First-principles data

| Crystal | Symmetry | Case | Functional | Remark | Mean atomic volume [A^3/atom] | experiment |
|---|---|---|---|---|---|---|
| B2 CoFe | - | - | DFT (PBEsol) | - | 11.0 | volume 11.66 Å³/atom (diffraction) |
| SnAl2HfO6 | P4/mmm | at 2 GPa | AM05 | - | 9.9 | - |
| Ba2PCl | R-3m | +3% biaxial strain in the (10-10) plane | AM05 | - | 36.6 | unstrained Ba2PCl (R-3m): volume 35.15 Å³/atom (diffraction) |
| Cu₂InGaS₄ | I-4 | -0.5% equibiaxial strain in (001) | DFT (PBE) | - | 20.4 | - |
| In₃GaSbBi₃ | Pmm2 | [100] axis strained uniaxially by -1% | PET-OMat-S (machine-learned potential) | - | 29.8 | - |
| ordered Ga₀.₆Al₀.₄N | I-4m2 | - | TPSS | - | 11.2 | - |
| Co6Hg3Al2 | P63/mcm | - | DFT (PBE) | - | 15.0 | - |
| HfZr3C4 | Pm-3m | +2% uniaxial strain along [111] | DFT (PBEsol) | - | 12.7 | - |
| MoNiAl₂ | Fm-3m | - | DFT (PBE) | - | 13.7 | - |
| LuYAl₂O₆ | P4/mmm | P = 6 GPa | DFT (PBEsol) | - | 9.7 | - |
| CdZnS2 | Cm | +1% uniaxial strain along [001] | DFT (LDA) | - | 21.4 | - |
| ordered Sn₀.₂Si₀.₈C | Imm2 | -1% equibiaxial strain in (001) | DFT (PBEsol) | - | 11.2 | - |
| ordered CdS₀.₈Te₀.₂ | I-4m2 | - | PET-OMat-S (machine-learned potential) | - | 28.0 | - |
| GaAl3O6 | Cm | +0.8% uniaxial strain along [001] | DFT (PBEsol) | - | 9.8 | - |
| β-pyrochlore CsOs₂O₆ | - | [001] axis strained uniaxially by +2% | DFT (PBE) | - | 15.2 | - |
| Mn₂Re₂O₇ | Fd-3m | - | DFT (PBEsol) | - | 11.5 | - |
| Zr₂FeCo₃ | R-3m | - | EAM (force field) | - | 13.8 | - |
| Mg₈S₄Se₃Te | P3m1 | - | DFT (r2SCAN) | - | 25.1 | - |
| L10 AuCu | P4/mmm | at 1.5 GPa | DFT (PBE) | - | 14.8 | AuCu (P4/mmm) at ambient pressure: volume 14.39 Å³/atom (diffraction) |
| ordered CdS₀.₂₅Se₀.₇₅ | R3m | - | PW91 | - | 28.8 | - |
| InGaAl₂N₄ | Cm | - | PBE+D4 | - | 11.9 | - |
| ordered MoS₁.₅Se₀.₅ | P3m1 | - | GFN1-xTB (tight binding) | doubtful: it relaxed to a cell whose proportions differ from the given one's by over 8% | 18.5 | - |
| Pb₃ZnS₄ | R-3m | P = 6 GPa | DFT (PBEsol) | - | 21.3 | - |
| TaNb₂VO₁₀ | Pm | [100] axis strained uniaxially by +1.5% | PET-OMAD-S+D3(BJ) (machine-learned potential) | - | 11.3 | - |
| CuIn2O4 | Fd-3m | - | PET-OMat-S (machine-learned potential) | - | 13.2 | CuIn2O4 (I4/mmm): volume 13.51 Å³/atom (diffraction) |
| BaSrTi₂O₆ | Pm | - | DFT (PBEsol) | - | 12.3 | - |
| Sr₂PbZrO₆ | Fm-3m | P = 7.5 GPa | SCAN | - | 14.1 | - |
| Pb₅C₄Ge | P3m1 | - | rev-vdW-DF2 | - | 21.4 | - |
| Fe₂CoPt | Cmcm | - | DFT (PBEsol) | - | 12.2 | - |
| CuScO₂ | P6₃mc | P = 2.5 GPa | DFT (PBEsol) | - | 11.5 | CuScO2 (P63/mmc) at ambient pressure: volume 12.78 Å³/atom (200 K, diffraction) |
| Bi3Sb | Pm | - | DFT (PBEsol) | - | 33.5 | - |
| Fe₂Ni₅ | R-3m | +1.5% equibiaxial strain in (11-20) | DFT (PBEsol) | - | 10.8 | - |